Calculated properties

## BaPt3Al4 (P4/mmm)
r2SCAN results
volume: 20 Å³/atom

## Nb$_2$SiTe$_2$ (I4/mmm)
r2SCAN+rVV10 results
volume: 21 Å³/atom

## Ba$_2$ZnO$_2$Te (P4/mmm)
r2SCAN results
volume: 22 Å³/atom

## B20 RhSi
r2SCAN results
volume: 13 Å³/atom
experiment: RhSi (P21/c): volume = 13.04 Å³/atom (diffraction)

## MnV$_2$O$_7$ (C2)
r2SCAN+U results
volume: 12 Å³/atom

## Heusler ThAu$_2$In
PBE results
volume: 23 Å³/atom
experiment: volume = 22.09 Å³/atom (diffraction)

## K₂MgSiTe₄ (No. 121)
r2SCAN results
volume: 33 Å³/atom

## Cs$_2$Li$_3$InO$_4$ (P4$_2$/nnm)
r2SCAN results
volume: 16 Å³/atom

## BaBi$_2$O$_6$ (P-31m)
r2SCAN+rVV10 results
volume: 17 Å³/atom

## ThRhGe$_3$ (I4mm)
r2SCAN+rVV10 results
volume: 19 Å³/atom

## Na$_2$B$_3$N$_3$S (P321)
r2SCAN+rVV10 results
volume: 14 Å³/atom

## Ba2GaSbO6 (Fm-3m)
r2SCAN+rVV10 results
volume: 13 Å³/atom